Computed values

PET-MAD-S 1.6 (machine-learned potential) gives Nb11W in Immm (-1.5% uniaxial strain along [010]) a cell volume per atom of 18.0 Å3/atom.
PET-OMAD-S (machine-learned potential) predicts that cubic scandium(III) fluoride has a cell volume per atom of 16.3 Å3/atom. In the lab, it shows a volume of 16.15 Å³/atom (300 K, diffraction).
r²SCAN gives FeIr₃ in P6₃/mmc, #194 (remark: not the ground state; doubtful) a cell volume per atom of 13.8 Å3/atom.
PET-MAD-S 1.6 (machine-learned potential) gives CuInF₄ in P-43m, #215 (4 GPa) a cell volume per atom of 15.6 Å3/atom.
SevenNet-0 (machine-learned potential) predicts that V₃HgN₂ in P6₃/mmc, #194 has a cell volume per atom of 11.7 Å3/atom.
r²SCAN gives Ta₂W₃Pb in Cmmm, #65 a cell volume per atom of 17.6 Å3/atom.
r²SCAN gives Cs₄IrS₄ in C2/m, #12 (-1.5% axial strain in the [100] direction) (remark: not the ground state) a cell volume per atom of 36.1 Å3/atom.
r²SCAN gives ScMnPt₂ in P4/mmm, #123 a cell volume per atom of 15.9 Å3/atom.
r²SCAN predicts that Pb6S5Se in C2/m has a cell volume per atom of 27.1 Å3/atom.
WC predicts that Sr2AgMg in P21/m has a cell volume per atom of 33.3 Å3/atom.
GGA-PBEsol gives CoNi₅ in Cmmm, #65 a cell volume per atom of 10.4 Å3/atom.
Stillinger-Weber (force field) predicts that CdHgZn₃Se₅ in Imm2, #44 ((001) biaxial strain, ε = +3%) has a cell volume per atom of 25.4 Å3/atom.